Computed values

Calculations on trigonal K2Pb2Si2O7 (space group P-3, trigonal) with DFT-PBEsol (remark: doubtful: it includes the strain energy of another functional's geometry) yield a formation energy per atom of -2.2 eV atom⁻¹.
With DFT-PBE, we obtain for substitutional lead on the indium site in a sheet of InGaSe3 (indium gallium selenide) (dopant: Pb, 14.3%) a z_max − z_min of the atomic positions of 6.668 Å, a doped-site bond distance d_avg, averaged over the 6 nearest neighbours of 2.916 Å and a relative variation of the area per atom of 0.769 %.
Calculations on a free-standing 2D crystal of 3R-tantalum disulfide (1-layer) with rSCAN yield a work function Φ of 6.1 eV. Experimentally, TaS2 (P63/mmc) has a work function of 5.6 eV.
With DFT-PBEsol, we obtain for the (100) surface plane of tetragonal indium (space group I4/mmm, tetragonal) (6.7-Å-thick slab) (remark: doubtful) a DOS within ~0.2 eV of E_F of 0.584 states/eV per atom.
Calculations on tetragonal Co2NiPtSi8 (cobalt nickel platinum silicide) (space group I4/mmm, tetragonal) with DFT-PBE (remark: doubtful: it includes the strain energy of another functional's geometry) yield a mixing enthalpy with respect to P4/mmm CoNiSi4 and P4/mmm CoPtSi4 of 9.497 meV/atom.
Calculations on substitutional indium on the aluminum site in hexagonal intermetallic LaNi4Al (space group P-6m2, hexagonal) (1 of 6 replaced) with DFT-PBEsol yield a substitutional energy of 1.1 eV.
Calculations on the (10-10) surface of h-MgO (space group P63/mmc) (18.1 Å film) with DFT-PBE (remark: doubtful: it includes the strain energy of another functional's geometry) yield a surface formation energy of 1.0 J/m2. As measured, MgO (Fm-3m) has a mean surface energy of 1 J/m² (298 K, in vacuum or inert gas).
Calculations on trigonal InGa2P2As (space group P3m1, trigonal) with PET-OMAD-S (machine-learned potential) yield a compression modulus of 68 GPa.
With DFT-PBEsol, we obtain for tetragonal Cd2SeTe (space group P4/nmm, tetragonal) a DOS within ~0.2 eV of E_F of 0.324 states/eV per atom.
With DFT-PBEsol, we obtain for the (11-20) surface plane of rhombohedral iron platinum (space group R-3m, rhombohedral) (6.7-Å-thick slab) a DOS within ~0.2 eV of E_F of 0.989 states/eV per atom, a DOS spin polarization near E_F of -46.07 % and a largest local spin magnetic moment μ_spin of 3.084 Bohr magnetons.
With PW91, we obtain for orthorhombic RbKCu2O4 (rubidium potassium copper oxide) (space group Amm2, orthorhombic) (remark: doubtful: it includes the strain energy of another functional's geometry) a formation energy per atom of -1.0 eV atom⁻¹.
Calculations on the (11-20) surface plane of trigonal HgZnS2 (mercury zinc sulfide) (space group P3m1, trigonal) (7.9-Å-thick slab) with DFT-PBEsol yield an EA of 4.4 eV.
Calculations on a free-standing 2D crystal of monoclinic YInTe2Cl2 (space group Pc, monoclinic) (1-layer) with PET-OMat-S+D3(BJ) (machine-learned potential) yield a cleavage energy E_cl of 0.2 J/m2.
Calculations on the (001) surface plane of rock-salt hafnium nitride (6.8-Å-thick slab) with DFT-PBEsol yield a DOS within ~0.2 eV of E_F of 0.316 states/eV per atom.
Calculations on the (110) surface plane of galena (lead(II) sulfide) (space group Fm-3m, cubic) (8.3-Å-thick slab) with DFT-PBEsol yield a surface formation energy of 0.4 J/m2.
Calculations on TaVC (space group P3m1) with DFT-PBEsol yield a DOS within ~0.2 eV of E_F of 0.397 states/eV per atom, an avg. Fermi velocity v_F of 2.570 10⁵ m/s, a G_VRH of 126.6 GPa, a VRH-averaged elastic modulus E of 324.6 GPa, a second-order elastic constant C11 of 469.8 GPa and a second-order elastic constant C12 of 148.4 GPa.
Calculations on cubic Pb3SiGe4 (space group P-43m, cubic) with DFT-r2SCAN yield a DOS within ~0.4 eV of E_F of 0.118 states/eV per atom.
Calculations on the (001) surface plane of monoclinic intermetallic MnFe2CoNi2 (space group P2/m, monoclinic) (6.1-Å-thick slab) with LDA (VWN) yield a net magnetization of 2.0 Bohr magnetons per atom.
With PET-OMAD-S (machine-learned potential), we obtain for the (110) surface plane of half-Heusler TiPtGe (8.5-Å-thick slab) a surface formation energy of 2.0 J/m2.
With PBE+D3(BJ), we obtain for neutral interstitial fluorine in trigonal TiSn2Se6 (titanium tin selenide) (space group P-3m1, trigonal) (36-atom host supercell) (remark: doubtful: the cell, or its vacuum, may be too small for this result) a maximum host-atom displacement of 0.713 Å.
With DFT-PBE, we obtain for monoclinic Mg4ZnS5 (magnesium zinc sulfide) (space group C2/m, monoclinic) a formation energy per atom of -1.2 eV atom⁻¹.
With DFT-PBEsol, we obtain for GaSb (space group P4/nmm) (remark: doubtful: it relaxed to a cell whose proportions differ from the given one's by over 8%) a volume per atom of 24 Å³ per atom.
With SCAN, we obtain for antiferrodistortive STO a volume per atom of 12 Å³ per atom. Experiment gives it a volume of 11.84 Å³/atom (diffraction).
Calculations on the (11-20) surface plane of rhombohedral GaAlAsSb (space group R3m, rhombohedral) (8.4-Å-thick slab) with DFT-PBE yield an average nearest-neighbor distance ⟨d_NN⟩ of 2.525 Å, a z_max − z_min of the slab's atomic positions of 7.279 Å and a min. internuclear distance of 2.471 Å.